Simulation summary

With LAK, we obtain for Al2Mn3O12Si3 [Ia-3d, cubic] a lattice constant a of 11.663 Å. Measurements on it find a = 11.63 Å (body-centred cubic).
With DFT-PBE, we obtain for argyrodite Ag8GeS6 (remark: it relaxed far from the starting structure) a lattice constant a of 15.289 Å, a lattice constant b of 7.630 Å and a lattice constant c of 10.735 Å. Experiment gives it a = 15.149, b = 7.476, c = 10.589 Å (diffraction, on the paper's own axes).
Calculations on Er2CdS4 [Fd-3m] with AM05 yield a lattice constant a of 11.079 Å. In experiments on it, a = 11.198 Å (spinel).
With B3LYP, we obtain for B6LaNi12 [Cmc2_1, orthorhombic] a lattice constant a of 9.637 Å, a lattice constant b of 7.459 Å and a lattice constant c of 11.143 Å. In experiments on it, a = 9.598, b = 7.414, c = 11.075 Å (diffraction, on the paper's own axes).
With PBE0, we obtain for Ge2Na2Se6Zn [I4/mcm, tetragonal] a lattice constant a of 7.916 Å and a lattice constant c of 18.933 Å. As measured, it has a = 7.757, c = 18.734 Å (293 K, diffraction).
With DFT-PBE, we obtain for B2 ScPt [Pm-3m] a lattice constant a of 3.303 Å. When it is measured, a = 3.27 Å (diffraction).
Calculations on Cd2SnO4 [Pbam] with AM05 yield a lattice constant a of 5.570 Å, a lattice constant b of 9.961 Å and a lattice constant c of 3.200 Å. When it is measured, a = 5.546, b = 9.888, c = 3.193 Å (diffraction, on the paper's own axes).
Calculations on B3 BeS with PBE0 yield a lattice constant a of 4.855 Å. Measurements on BeS (F-43m) find a = 4.865 Å (sphalerite, 298 K).
With revTPSS, we obtain for t-Na3PS4 a lattice constant a of 6.954 Å and a lattice constant c of 7.109 Å. Measurements on it find a = 6.956, c = 7.088 Å (tetragonal, powder XRD).
Calculations on CsGdTe3Zn [Cmcm, orthorhombic] with hybrid DFT (HSE06) yield a lattice constant a of 4.470 Å, a lattice constant b of 17.160 Å and a lattice constant c of 11.837 Å. As measured, it has a = 4.416, b = 16.715, c = 11.699 Å (153 K, diffraction, on the paper's own axes).
Calculations on Heusler Co2FeGe with LAK yield a lattice constant a of 5.792 Å. Experimentally, Co2FeGe (Fm-3m) has a = 5.738 Å (298 K).
Calculations on B3Ni4 [Pnma, orthorhombic] with RPBE yield a lattice constant a of 12.052 Å, a lattice constant b of 3.017 Å and a lattice constant c of 6.631 Å. As measured, it has a = 11.954, b = 2.982, c = 6.568 Å (diffraction, on the paper's own axes).
With BEEF-vdW, we obtain for pseudowollastonite-type O3SiSr a lattice constant a of 12.511 Å, a lattice constant b of 7.250 Å, a lattice constant c of 11.037 Å and a cell angle β of 111.59 degrees. As measured, it has a = 12.305, b = 7.129, c = 10.861 Å (single crystal, single-crystal diffraction, on the paper's own axes).
Calculations on Cs2TeI6 [Fm-3m] with PBE+D3 yield a lattice constant a of 11.691 Å. When it is measured, a = 11.691 Å (single crystal, 293 K, single-crystal X-ray diffraction).
With SCAN, we obtain for hexagonal ErSi2 a lattice constant a of 4.024 Å and a lattice constant c of 3.892 Å. In experiments on ErSi2 (P6/mmm), a = 3.799, c = 4.09 Å (hexagonal, AlB2 type, Si-deficient, also given as ErSi1.7).
With PBE+D3, we obtain for Al4W [Cm, monoclinic] a lattice constant a of 5.220 Å, a lattice constant b of 17.612 Å, a lattice constant c of 5.177 Å and a cell angle β of 99.80 degrees.